* CaGaSn (P63/mmc): DFT (r2SCAN) lattice constant a 4.471 Å, lattice constant c 17.75 Å, density 4.938 g/cm³, mean distance to the nearest neighbour 2.872 Å, shortest distance from Ca to its first shell of neighbours 2.974 Å, longest distance from Ca to its first shell of neighbours 3.288 Å
* MoPd$_{5}$ (Cmmm): DFT (r2SCAN) lattice constant a 3.922 Å, lattice constant b 11.65 Å, lattice constant c 3.911 Å, density 11.67 g/cm³, mean distance to the nearest neighbour 2.707 Å
* Hf$_{3}$FeRh$_{2}$ (P4/mmm), under biaxial strain of +2.4% in the (001) plane: DFT (r2SCAN) lattice constant a 3.294 Å, lattice constant c 9.386 Å, density 13.00 g/cm³, mean distance to the nearest neighbour 2.783 Å, shortest distance from Rh to its first shell of neighbours 2.794 Å, longest distance from Rh to its first shell of neighbours 3.294 Å
* LuZnPO (R-3m), -2.4% uniaxial strain parallel to [0001]: hybrid DFT (HSE06) lattice constant a 3.864 Å, lattice constant c 29.30 Å, density 7.558 g/cm³, mean distance to the nearest neighbour 2.267 Å, shortest distance from O to its first shell of neighbours 2.177 Å, longest distance from O to its first shell of neighbours 2.292 Å
* ZrTi$_{2}$NiSi$_{4}$ (Pm), under biaxial strain of -3.6% in the (001) plane: DFT-PBEsol lattice constant a 4.757 Å, lattice constant b 3.579 Å, lattice constant c 7.226 Å, density 4.936 g/cm³, mean distance to the nearest neighbour 2.374 Å, shortest distance from Si to its first shell of neighbours 2.191 Å
* rock-salt InAs, 1 GPa: DFT (r2SCAN) lattice constant a 5.661 Å, density 6.947 g/cm³, mean distance to the nearest neighbour 2.830 Å, shortest distance from As to its first shell of neighbours 2.830 Å, longest distance from As to its first shell of neighbours 2.830 Å, change in volume -1.334 %; vs observed: InAs (sphalerite, F-43m) at ambient pressure: density 5.66 g/cm³
* 1T-VS$_{2}$, 4.5 GPa: r2SCAN+D3(BJ) lattice constant a 3.134 Å, lattice constant c 5.492 Å, density 4.090 g/cm³, mean distance to the nearest neighbour 2.316 Å, shortest distance from S to its first shell of neighbours 2.316 Å, longest distance from S to its first shell of neighbours 2.316 Å; vs observed: VS2 (P-3m1) at ambient pressure: a = 3.23 Å
* TiMoReS$_{6}$ (Cm), +2.4% uniaxial strain parallel to [100]: r2SCAN+D3(BJ) lattice constant a 15.62 Å, lattice constant b 3.190 Å, lattice constant c 7.029 Å, density 5.329 g/cm³, mean distance to the nearest neighbour 2.387 Å, shortest distance from Mo to its first shell of neighbours 2.394 Å